First-principles data

Within MACE-MPA-0 (machine-learned potential), a Sn substitutional on Cr in VCr3MgS8 (space group No. 160) (1 in 6) is found to have a substitutional energy of 0.71 eV.
Within r2SCAN+D3(BJ), the (1 0 0) Zr3MgN4 surface (space group No. 139) (11.3 Å film) is found to have an average DOS within approximately ±0.2 eV of the Fermi level of 0.256 states/eV per atom.
In the lab, GdPd2In (Fm-3m) shows a volume of 19.27 Å³/atom (diffraction). Within PET-OMat-S (machine-learned potential), GdPd2In (space group Fm-3m) is found to have an average volume per atom of 20.1 Å^3/atom.
the (0 1 0) MoYN3 surface (space group No. 11) (7.3 Å film) was studied in HSE06, where its mean NN distance equals 1.883 angstrom, its height difference between the highest and lowest nuclei in the film equals 5.685 angstrom and its shortest interatomic distance equals 1.700 angstrom.
Within HSEsol, Ir3S2Te4 (space group C2/m) is found to have an average DOS within approximately ±0.4 eV of the Fermi level of 0.149 states/eV per atom.
Within PBEsol, Se substituting for P (next to 2 Al and 2 B) in AlB2P2As (space group C2) (1 in 12) (remark: doubtful) is found to have a substitutional energy of 0.52 eV.
the (0 1 0) ZnMg3Ca surface (space group No. 11) (8.5 Å film) was studied in LDA (remark: doubtful: it includes the strain energy of another functional's geometry), where its surface energy per unit area equals 0.81 J m-2.
Within HSE06, an Au substitutional on Co (site 1 of 3) in Co5Hf2B4 (space group No. 69) (1 in 15) is found to have an average DOS within approximately ±0.4 eV of the Fermi level of 0.211 states/eV per atom.
the (11-20) Al2CuNi3Hf2 surface (space group No. 156) (10.2 Å film) was studied in LDA (remark: doubtful: it includes the strain energy of another functional's geometry), where its surface energy per unit area equals 2.36 J m-2.
Within PBEsol, a neutral missing Ag atom (next to 4 Ag and 8 Al) in Al5Ag4 (space group No. 12) (27-atom cell) is found to have an average DOS within approximately ±0.4 eV of the Fermi level of 0.308 states/eV per atom.
An Y substitutional on La (15-fold site) in AlLa3O (space group No. 63) (1 in 18) was studied in HSE06, where its average DOS within approximately ±0.4 eV of the Fermi level equals 0.619 states/eV per atom.
A neutral native K interstitial in cubic IrK2Br6 (36-atom cell, from the pure elements) was studied in r2SCAN+SOC (remark: doubtful: it includes the strain energy of another functional's geometry), where its formation energy E_f equals -2.86 eV.